Computed values

| compound | space group | system | lab value | theory | remark | result |
|---|---|---|---|---|---|---|
| cubic HfFe | Pm-3m | - | - | r2SCAN | - | formation energy -0.13 eV/atom |
| LiAlO2 | Pna21 | - | - | r2SCAN | - | net magnetic moment 0.00 μB/atom |
| cubic Sc2Ti2O7 | Fd-3m | - | - | G0W0 with the Bethe-Salpeter equation (from r2SCAN) | - | computed optical gap by G0W0 and the Bethe-Salpeter equation 3.84 eV; energy of the lowest direct exciton by G0W0 and the Bethe-Salpeter equation 3.88 eV; computed binding energy of the exciton that the optical gap counts 0.31 eV |
| tetragonal Gd2Mo2O7 | I41/a | - | - | r2SCAN+U | - | volume 12.7 Å³/atom |
| monoclinic SeI3(201) surface | C2/m | - | - | r2SCAN+rVV10 | - | ionization energy 6.03 eV |
| trigonal SrZn2N2 | P-3m1 | - | band gap = 1.6 eV (powder) | r2SCANh | - | computed least direct gap 1.60 eV; computed band gap with spin-orbit coupling 1.60 eV; density 6.13 g/cm³; energy above competing phases -15 meV/atom |
| Tl2S3 | Cc | - | - | HSE06 | - | computed band gap 1.79 eV |
| orthorhombic Sc6Co2Ge(101) surface | Immm | no spin | - | r2SCAN | - | work function 3.79 eV |
| tetragonal Ta3S2 | I4/mmm | - | - | r2SCAN+rVV10 | - | density 11.64 g/cm³; energy above competing phases 140 meV/atom; cohesive energy 6.98 eV/atom; states at Fermi level 0.36 per eV per atom |
| orthorhombic Y4CoTe | Pnma | - | - | r2SCAN | - | largest atomic moment 1.30 μB; magnetisation 0.00 T; size of the spin polarisation at Fermi level 0.00 %; lead of parallel spins over the best other order -45 meV per magnetic atom |
| H2S3 | Fdd2 | - | - | r2SCAN+D4 | - | formation energy -0.05 eV/atom |
| A-site-ordered perovskite SrCu3Sn4O12(211) surface | - | - | - | r2SCAN | may be polar | surface energy 1.64 J/m2 |
| Ni4TiGeO8 | F-43m | - | - | r2SCAN | - | net magnetic moment 0.00 μB/atom |
| C2Te2F6 | P21/c | (10-1) surface | - | r2SCAN+D4 | - | surface energy 0.09 J/m2 |
| orthorhombic Mn2Co | Imma | - | - | r2SCAN | the magnetic order is undecided | net magnetic moment 0.00 μB/atom |
| Na4Pt3O8 | R-3m | (0001) surface | - | r2SCAN | may be polar | surface energy 0.82 J/m2 |